Calculated properties

crystal; space group; case; theory; result; experiment
ordered Cd0.8Zn0.2Te; Imm2, orthorhombic; -; PBE0@PBE; calculated Eg (direct) 1.957 eV; Cd0.8Zn0.2Te (alloy, F-43m): band gap = 1.57 eV (300 K, optical transmission cut-on)
zirconium nitride fluoride (ZrNF); F-43m, cubic; (110) face, 5.5 Å thin film; DFT-HSE06; E_vac − E_VBM 5.53 eV; -
rock-salt barium oxide; Fm-3m, cubic; -; DFT-PBEsol; ΔEf -2.56 eV per atom; formation enthalpy = -558.1 kJ/mol (cubic, 293 K)
ZrNb3; Cmmm; (010) surface, 7.2 Å film; MACE-MPA-0 (machine-learned potential); E_surf 1.72 J m-2; -